DFT results

GGA-PBEsol predicts that tetragonal LaCoGa5 in P4/mmm has a cell volume per atom of 18 Å³ per atom.
HSE gives SrMgZn2Ge2 in P-3m1 a cell volume per atom of 21 Å³ per atom.
PET-OMAD-S+D3(BJ) (machine-learned potential) gives rhombohedral Mg3AlGaSe6 in R3m a cell volume per atom of 23 Å³ per atom.
Experiment gives unstrained AgInO2 (R-3m) a volume of 14.63 Å³/atom (diffraction). HSE gives delafossite silver indium oxide in R-3m (+1.2% uniaxial strain parallel to [1-100]) a cell volume per atom of 15 Å³ per atom.